Computed values

GAM gives Au4 Ba1 In1 Zn1 (space group I-4m2) an average volume per atom of 23.5 Å³/atom.
r2SCAN+SOC predicts that As1 Ga1 In1 Sb1 (space group P4mm) ((001) plane strained biaxially by +1.5%, remaining dimensions unchanged) has a N(E) within ~0.2 eV of EF of 0.347 states/eV per atom, an average Fermi velocity of 8.201 10⁵ m/s, a strain energy of 4.097 meV atom⁻¹ and a mean in-plane stress (negative in compression) of 1.662 GPa.
GGA-PBEsol gives Pt1 Ta3 (space group Pm-3n) a maximum zone-centre phonon frequency ω_max of the modelled cell of 233.5 cm^-1, an isotropic Poisson ratio (VRH) of 0.312, a polycrystalline longitudinal elastic wave velocity vl of 4.593 km/s, a transverse wave speed cT in a polycrystalline solid of 2.401 km/s and a Debye temperature (elastic) of 311.4 K.
GGA-PBEsol gives La1 Sb1 Sc1 Te1 (space group R3m) a formation energy of -1.27 eV atom⁻¹.
r2SCANh predicts that As5 Ga2 In3 (space group I-4m2) has a computed lowest direct band-gap energy E_dir of 0.668 eV.
r2SCAN+D3(BJ)-ATM gives M-YTaO4 (space group C2/c) a computed lowest direct band-gap energy E_dir of 4.819 eV. In experiments on it, the band gap is 5.0 eV (transmittance).
r2SCAN+SOC predicts that Hf3ZrCN3 (space group Pm-3m) (-0.8% biaxial strain in the (110) plane) has a N(E) within ~0.2 eV of EF of 0.267 states/eV per atom.
r²SCAN gives Ca1 Ir1 La1 (space group P3m1) a formation energy of -0.47 eV atom⁻¹.
PET-OMAD-S (machine-learned potential) gives Ga3 La1 Rh1 (space group I4mm) a formation energy of -0.71 eV atom⁻¹.
HISS+SOC predicts that Al1 As1 Ga6 Sb6 (space group Imm2) ([100] axis strained uniaxially by +0.5%) has a computed bandgap energy of 1.17 eV.
GGA-PBEsol predicts that Cd1 Hg1 S7 Zn5 (space group R3m) (remark: without LO-TO splitting) has a highest-frequency Γ mode without LO–TO splitting of 342 cm^-1.
LDA gives AgLi2LaP2 (space group P-3m1) a bulk modulus B0 of 76 GPa.
MACE-MPA-0+D3(BJ) (machine-learned potential) predicts that Ba2 Hf1 O6 Zr1 (space group Fm-3m) ((001) plane strained biaxially by -3%, remaining dimensions unchanged) has a strain energy of 36.73 meV atom⁻¹ and a mean in-plane stress (negative in compression) of -14.31 GPa.
PET-OMAD-S (machine-learned potential) gives Al7 Ga1 P8 (space group P3m1) a C44 of 33.76 GPa, an isotropic Poisson ratio (VRH) of 0.285, a Vickers hardness HV from an empirical formula of 6.162 GPa, a polycrystalline longitudinal elastic wave velocity vl of 7.270 km/s, a transverse wave speed cT in a polycrystalline solid of 3.983 km/s and a Debye temperature (elastic) of 483.6 K.
LDA predicts that Bi2 Br2 S1 Te1 (space group P3m1) has a formation energy of -0.64 eV atom⁻¹.
GGA-PBEsol gives Ni1 Si2 (space group Fm-3m) ((110) plane strained biaxially by -2.25%, remaining dimensions unchanged) a N(E) within ~0.2 eV of EF of 0.293 states/eV per atom, an average Fermi velocity of 6.185 10⁵ m/s, a direction-averaged ωp of 5.390 eV, a mean ρ0 × λ over crystal directions of 13.12 10⁻¹⁶ Ω m², a strain energy of 15.96 meV atom⁻¹ and a mean in-plane stress (negative in compression) of -9.317 GPa. In the lab, unstrained Ni1 Si2 (Fm-3m) shows a plasma energy of 4.6 eV (Drude fit to optical constants).